{"formula": "BaCaSn2Sb4", "sg": "No. 11", "xc": "r2SCAN", "cell volume per atom [Å³/atom]": 33.5}
{"formula": "MnTi2F9", "sg": "No. 164", "xc": "r2SCAN", "calculated density [g/cm³]": 2.90, "energy above the convex hull of competing phases [meV per atom]": 12, "cohesive energy Ec [eV atom⁻¹]": 5.19, "N(EF) [per eV per atom]": 0.17}
{"formula": "stibnite antimony sulfide", "measured": "band gap 1.72 eV (stibnite)", "xc": "DD-r2SCANH with spin-orbit coupling", "computed VBM–CBM gap [eV]": 1.81}
{"formula": "CaCoN", "sg": "P42/mmc", "case": "double counting: fixed, bands: r2scan, kelvin: 600", "xc": "r2SCAN+DMFT at 600 K with a fixed double counting", "magnetic-ion share of the DMFT DOS at the gap edge where that share is smaller (0 if gapless or if a wide band sets the gap) [%]": 0.00}
{"formula": "Mn2Co3", "sg": "No. 166", "xc": "r2SCAN", "calculated density [g/cm³]": 7.92, "energy above the convex hull of competing phases [meV per atom]": 134, "cohesive energy Ec [eV atom⁻¹]": 4.16, "N(EF) [per eV per atom]": 0.56}
{"formula": "LiTa3N4", "sg": "No. 58", "xc": "r2SCAN", "cell volume per atom [Å³/atom]": 10.1}
{"formula": "Li2AgSiO4", "sg": "C2/c", "xc": "HSE06", "net magnetic moment μ [Bohr magnetons per atom]": 0.00}
{"formula": "Fe6CoPt", "sg": "Pm-3", "xc": "r2SCAN", "shear modulus [GPa]": 93, "Young's modulus E [GPa]": 240}
{"formula": "Hg2Ru2O7", "sg": "Fd-3m", "xc": "HSE06+D3", "computed direct band gap [eV]": 1.21, "calculated density [g/cm³]": 9.14, "energy above the convex hull of competing phases [meV per atom]": 4}
{"formula": "RbKAg4Te3", "sg": "C2/m", "xc": "r2SCAN+rVV10", "calculated density [g/cm³]": 5.98, "cohesive energy Ec [eV atom⁻¹]": 2.97}
{"formula": "tetragonal ZrOS", "sg": "P4/nmm", "case": "compare: structure", "xc": "LDA against the same structure relaxed again", "ΔE (LDA) relative to the lower-lying structure reported for this attempt [meV per atom]": -45}
{"formula": "stishovite (silicon dioxide)", "measured": "bulk modulus 302 GPa (stishovite (rutile type), single crystal, isothermal, pressure derivative 2.60)", "xc": "r2SCAN", "bulk modulus K [GPa]": 310}
{"formula": "Co6PtAl", "sg": "No. 166", "xc": "r2SCAN", "shear modulus [GPa]": 81, "Young's modulus E [GPa]": 212}
{"formula": "SnTeO4", "sg": "Pna21", "xc": "r2SCAN+rVV10", "calculated density [g/cm³]": 6.81, "energy above the convex hull of competing phases [meV per atom]": 126, "cohesive energy Ec [eV atom⁻¹]": 4.31}
{"formula": "BeSc3C2F3", "sg": "No. 186", "xc": "r2SCAN", "calculated density [g/cm³]": 3.57, "energy above the convex hull of competing phases [meV per atom]": 84, "cohesive energy Ec [eV atom⁻¹]": 5.96}
{"formula": "Ni2Se3", "sg": "No. 148", "xc": "r2SCAN+rVV10", "largest site-resolved magnetic moment [μ_B]": 0.63, "saturation magnetic polarisation Js [T]": 0.04, "absolute spin polarisation at the Fermi level [%]": 46}
{"formula": "Y4CoSi2", "sg": "No. 62", "xc": "r2SCAN", "net magnetic moment μ [Bohr magnetons per atom]": 0.00}
{"formula": "LiSc2TaN4", "sg": "No. 61", "xc": "r2SCAN", "net magnetic moment μ [Bohr magnetons per atom]": 0.00}
{"formula": "MnGa2Si3", "sg": "Cm", "xc": "r2SCAN", "computed VBM–CBM gap [eV]": 0.00}
{"formula": "CoMnO2", "sg": "No. 31", "xc": "r2SCAN", "net magnetic moment μ [Bohr magnetons per atom]": 0.00}
{"formula": "Ru2Ge", "sg": "No. 62", "xc": "PBEsol+DMFT at 600 K with a fixed double counting, paramagnetic", "DMFT bandgap Eg in the PM phase [eV]": 0.0, "mass enhancement m*/m from DFT+DMFT": 1.19, "coefficient of the T-linear electronic heat capacity per formula unit in DMFT [mJ/(mol K²)]": 8.4, "largest single-axis instantaneous local moment from dynamical mean-field theory [μ_B]": 1.53, "largest long-time local moment (z component, paramagnetic DMFT) [μ_B]": 0.13}
{"formula": "BiRh3S6", "sg": "No. 29", "xc": "r2SCAN+rVV10", "net magnetic moment μ [Bohr magnetons per atom]": 0.00}
{"formula": "calcium sulphate (CaSO4)", "sg": "No. 152", "xc": "r2SCAN", "computed direct band gap [eV]": 6.61}
{"formula": "Co6RhPt", "sg": "No. 51", "xc": "r2SCAN", "calculated density [g/cm³]": 11.45, "energy above the convex hull of competing phases [meV per atom]": 15, "cohesive energy Ec [eV atom⁻¹]": 4.99, "N(EF) [per eV per atom]": 0.76}
{"formula": "ZrTiCr2As2", "sg": "No. 26", "xc": "r2SCAN", "bulk modulus K [GPa]": 128}
{"formula": "ZnIn2SnO6", "sg": "No. 146", "xc": "r2SCAN+rVV10", "computed direct band gap [eV]": 1.83}
{"formula": "FeBe2", "sg": "No. 227", "case": "(311) facet", "xc": "r2SCAN", "WF [eV]": 4.71}
{"formula": "SnGe3Te4", "sg": "No. 160", "xc": "r2SCAN+rVV10", "net magnetic moment μ [Bohr magnetons per atom]": 0.00}
{"formula": "AlO(NO3)", "sg": "Pca21", "xc": "r2SCAN+rVV10", "ΔHf [eV atom⁻¹]": -1.52}
{"formula": "U2Ir3Zn", "sg": "P63/mmc", "case": "(11-23) surface", "xc": "r2SCAN", "surface energy per unit area [J m-2]": 1.83}
{"formula": "MgB2C2", "sg": "No. 64", "xc": "r2SCAN", "bulk modulus K [GPa]": 165}
{"formula": "cuprostibite (dicopper antimonide)", "measured": "volume 16.28 Å³/atom (diffraction)", "xc": "r2SCAN", "cell volume per atom [Å³/atom]": 16.1}